At the GGA-PBE level, a thin (0001)-oriented layer of Si2 V1 (approximately 11 Å thick, with Nb on the outermost V sites) (remark: doubtful) shows an electron work function of 3.76 eV.
According to MACE-MPA-0 (machine-learned potential), cubic Co1 Ru3 Si8 (Pm-3m) (remark: doubtful: the cell and its end members may not have kept one structure) has an excess enthalpy over a mechanical mixture of Fm-3m CoSi2 and Fm-3m RuSi2 of -3.075 meV atom⁻¹.
According to r²SCAN+SOC, the (1 0 1) surface of tetragonal Rh1 Zr2 (I4/mcm) (film thickness 8.4 Å) has a near-Fermi-level density of states (DOS, window half-width ≈ 0.2 eV) of 1.152 states/eV per atom.
At the GGA-PBEsol level, the (1 1 0) surface of tetragonal Cs1 K3 (P4/mmm) (film thickness 11.3 Å) shows a surface energy of 0.10 J/m2.
According to MACE-MPA-0 (machine-learned potential), orthorhombic Pd1 Si2 Ti1 (Pmn2_1) has a heat of formation of -0.52 eV atom⁻¹.
Measurements on bulk Hf2SSe3 (alloy, P-3m1) find a band gap of 1.35 eV (300 K, optical absorption edge). According to HSE06@PBE, a sheet of Hf2SSe3 (C2/m) (3 layers) has a calculated band-gap energy of 1.28 eV.
At the GGA-PBEsol level, the (010) surface of CoFe (Cmme) (5.9 Å film) shows a surface energy of 2.65 J/m2.
At the HSE06@PBE level, the (100) surface of alpha-MgH2 (P42/mnm) (11.3 Å film) shows a calculated band-gap energy of 4.41 eV.
According to DFT-LDA, the (1 0 0) surface of monoclinic Ni1 Ru1 (C2/m) (film thickness 12.5 Å) has an average nearest-neighbor distance of 2.503 angstrom, a geometric slab thickness excluding atomic radii of 10.42 angstrom and a shortest nearest-neighbor distance of 2.499 angstrom.
According to GGA-PBE, N substituting for O (site 5 of 7) in Cd2Zn5O7 (R3m) (4.76% N) (remark: doubtful: the moment doesn't fit the electron count, so bands are partly filled on this k-mesh) has a calculated HOMO-LUMO energy gap ΔEHL of 0.000 eV.
At the GLLB-SC level, a (10-10) film of ZnTe (about 11 Å thick) shows a calculated band-gap energy of 2.56 eV.
At the r²SCAN+rVV10 level, an isolated sheet of rhombohedral Pt1 Te1 (R-3m) (1 monolayer) shows an electron work function of 4.83 eV.
As measured, TiO2 (anatase, I41/amd) has an ionisation energy of 7.3 eV (valence band maximum relative to vacuum). At the DFT-LDA level, the (0 1 0) surface of brookite TiO2 (film thickness 9.3 Å) shows an ionisation energy of 8.19 eV.
According to SevenNet-l3i5 (machine-learned potential), the point defect Hf_La in rhombohedral Al2 La1 O6 Y1 (R32) (on 1 of 4 sublattice sites) has a substitution energy of 2.57 eV.
At the rVV10 level, an isolated sheet of monoclinic Bi4 Ge1 S8 Sn1 (C2/m) (2L) shows an average nearest-neighbor distance of 2.772 angstrom, a geometric thickness (center to center of the outermost atoms) of 22.59 angstrom and a mean spacing of neighbouring layers of 12.58 angstrom.
According to SevenNet-0 (machine-learned potential), tetragonal Al1 Co1 Cu1 Ti1 (P4mm) has a volume per atom of 13.1 Å^3/atom.